Simulation summary

compound; symmetry; case; method; volume [Å³/atom]; experimental value
RbAlO2; Fd-3m; -; LDA; 16; volume = 15.47 Å³/atom (diffraction)
YZnNi4; Cmmm; -; PBE; 14; -
pyrite-type stannic oxide; -; under biaxial strain of +2% in the (111) plane; PBE; 12; unstrained SnO2 (P42/mnm): volume = 11.92 Å³/atom (diffraction)
ordered In0.25Ga0.25Al0.5Sb; Pm, monoclinic; -; PBE; 32; -
ZrCl4; P2/c; -; PBE+D3(BJ); 28; volume = 27.82 Å³/atom (diffraction)
ZrTaNb4N6; P3m1, trigonal; -; MACE-MPA-0 (machine-learned potential); 11; -
wurtzite SiGe; P63mc; -; PBE; 22; -
CoAl2; I4/mmm, tetragonal; -; PBE; 15; -
ordered Zr0.5Ti0.5Se2; I-4m2, tetragonal; under biaxial strain of +1.5% in the (001) plane; LDA; 23; unstrained Zr0.5Ti0.5Se2 (P2/m): volume = 23.13 Å³/atom (diffraction)
Ag3NiB3O7; P-1, triclinic; -; PBE+U; 12; -
niobium metal (Nb); Im-3m, cubic; -; MS2; 18; volume = 18.07 Å³/atom (diffraction)
AgO4I; I-42m, tetragonal; under biaxial strain of -0.5% in the (001) plane; vdW-DF-C09; 15; unstrained AgO4I (I41/a): volume = 14.51 Å³/atom (diffraction)
Y2In2AlN5; R-3m, rhombohedral; under biaxial strain of +1% in the (0001) plane; PET-OMAD-S (machine-learned potential); 13; -
ordered In0.4Ga0.6P; R3m, rhombohedral; under 6 GPa; PBEsol; 21; -
InAlO3; R3, rhombohedral; under biaxial strain of +1.5% in the (0001) plane; PBEsol; 11; -
HfSeTe; P3m1; -; LDA; 26; -